First-principles data

| Formula | Symmetry | System | Theory | Remark | Highest-frequency Γ mode without LO–TO splitting [cm^-1] | measured |
|---|---|---|---|---|---|---|
| NaCl-type InSb | - | - | LDA | without LO-TO splitting | 109 | InSb (F-43m): highest zone-centre phonon 184.8 cm⁻¹ |
| SnSe2 | - | sheet | MACE-MPA-0 (machine-learned potential) | without LO-TO splitting | 220 | - |
| Co2PtNiSi4 | Pm | - | SevenNet-0 (machine-learned potential) | without LO-TO splitting | 377 | - |
| In3AlNSb3 | Pmm2 | - | PET-OMAD-S (machine-learned potential) | without LO-TO splitting | 350 | - |
| hexagonal Li3P | P6_3/mmc | - | MACE-MPA-0 (machine-learned potential) | without LO-TO splitting | 438 | - |
| CaHfO2F2 | R3m | - | SevenNet-l3i5 (machine-learned potential) | without LO-TO splitting | 656 | - |
| ordered In0.5Al0.5P | P-4m2 | -1% uniaxial strain along [001] | MACE-MPA-0 (machine-learned potential) | without LO-TO splitting | 394 | - |
| NaMgF3 | Cmcm | - | PBEsol | without LO-TO splitting | 490 | - |
| InAsAl2P4 | P3m1 | - | PET-MAD-S 1.6 (machine-learned potential) | without LO-TO splitting | 429 | - |
| ZnSn2PbO4 | I4mm | - | SevenNet-l3i5 (machine-learned potential) | without LO-TO splitting | 456 | - |
| BaY2CoO5 | Immm | - | SevenNet-0 (machine-learned potential) | without LO-TO splitting | 631 | - |
| Bi2O2Se | I4/mmm | +3.6% biaxial strain in the (110) plane | PET-OMAD-S (machine-learned potential) | without LO-TO splitting | 435 | - |